DFT-PBE predicts that PtNiCu$_2$Al$_4$ (Pmmm) ((001) in-plane biaxial strain of -1%) has a cell volume per atom of 13.3 Å³/atom.

DFT-PBE predicts that KLaZr$_2$O$_6$ (I-42m) has a hole effective mass (harmonic mean over directions) of 1.338 m_0.

DFT (LDA) predicts that Cd$_5$Al$_3$ (Amm2) ((001) in-plane biaxial strain of -1.5%) has a calculated VBM–CBM gap of 0.00 eV.

DFT (LDA) predicts that H$_3$AlO$_3$ (P2$_1$2$_1$2$_1$) ((001) in-plane biaxial strain of +2%) has a conduction-band effective mass of 0.43 m_0.

DFT-PBEsol gives SnSi5 (P3m1) a cell volume per atom of 22.2 Å³/atom.

PET-OMat-S (machine-learned potential) gives SrC$_2$N$_2$S$_2$ (C2/c) (uniaxial [010] strain of -2.4%) a cell volume per atom of 19.9 Å³/atom. Measurements on unstrained SrC2N2S2 (C2/c) find a volume of 19.12 Å³/atom (diffraction).

PW91 gives VO$_2$ (Fm-3m) a net magnetic moment μ of 0.33 Bohr magnetons per atom.

DFT-PBE gives ordered Ca$_{0.5}$Sr$_{0.5}$HfO$_3$ (Pmm2) a crystallographic density D$_x$ of 6.743 g/cm3, an average nearest-neighbor distance of 2.143 Å, an a of 4.116 Å, a b-axis length of 8.233 Å, a lattice parameter c of 4.219 Å and a mean distance d$_{avg}$ of the 5 nearest atoms from the Hf site of 2.059 Å.

TPSS predicts that K$_4$Ag$_2$AsBi (Amm2) (remark: doubtful: it includes the strain energy of another functional's geometry) has an E$_{form}$ of -0.32 eV/atom.

DFT-PBEsol predicts that NaCl-type NaBr has a conduction-band effective mass of 0.31 m_0.

DFT (r2SCAN) predicts that ordered Sn$_{0.5}$Si$_{0.5}$O$_2$ (F-43m) has a conduction-band effective mass of 0.50 m_0.

HSE03 predicts that CsNdTi2O6 (cesium neodymium titanium oxide) (P4/mmm) (remark: doubtful: the k-points may have missed a band edge, or a crossing of bands) has a calculated VBM–CBM gap of 2.76 eV.